At the DFT (PBEsol) level, silica (SiO2) [Ima2, #46] (biaxially strained by +0.75% in the (100) plane) shows a volume of 18.2 Å³ per atom. In the lab, unstrained SiO2 (P3221) shows a volume of 12.55 Å³/atom (diffraction). According to DFT (PBEsol), Fe5B2P [I4/mcm, #140] (biaxially strained by +3% in the (001) plane) has a volume of 9.5 Å³ per atom. When unstrained Fe5B2P (I4/mcm) is measured, the volume is 9.70 Å³/atom (diffraction). At the WC level, LuGa2AlO6 [R3, #146] shows a hole mass (harmonic mean over directions) of 2.009 m_e. According to rigid-ion Morse (force field), high-temperature clinoenstatite (MgSiO3) [C2/c] (+1% uniaxial strain along [100]) has a volume of 11.1 Å³ per atom. When unstrained MgSiO3 (Pbca) is measured, the volume is 10.42 Å³/atom (diffraction). According to DFT (PBEsol), MgGaSe2I [P2/m] has a density of 4.620 g/cm³, a mean distance to the nearest neighbour of 2.615 Å, a lattice constant a of 4.607 Å, a lattice constant b of 3.731 Å, a lattice constant c of 8.047 Å and a β of the conventional cell of 100.0 °. At the DFT (PBEsol) level, ordered InAs0.5Sb0.5 [P-4m2, #115] shows a lowest optical phonon at the zone centre (negative if imaginary) of 41.42 cm⁻¹. At the DFT (PBE) level, Tm2CoB4 [Ibam] shows an energy of formation of -0.04 eV per atom. At the DFT (PBEsol) level, a 2D form of gallium selenide (GaSe) (uniaxial Δa/a0 = +1.5% at fixed transverse dimensions, with a the shortest lattice vector) shows a lowest optical phonon at the zone centre (negative if imaginary) of 53.21 cm⁻¹. At the PET-OMAD-S (machine-learned potential) level, Y3Ag2HgMg3 [Amm2] shows a lowest optical phonon at the zone centre (negative if imaginary) of 48.88 cm⁻¹. According to PET-OMat-S (machine-learned potential), Ag3Cu4Al5 [Cmm2, #35] has a volume of 15.5 Å³ per atom. According to DFT (PBE), K2As2SnS6 [P-3, #147] (under uniaxial strain of -1.5% in the [11-20] direction) has a volume of 26.9 Å³ per atom. As measured, unstrained K2As2SnS6 (P-3) has a volume of 25.59 Å³/atom (293 K, diffraction). At the LAK level, LaYAl2O6 [R32, #155] shows a volume of 10.7 Å³ per atom.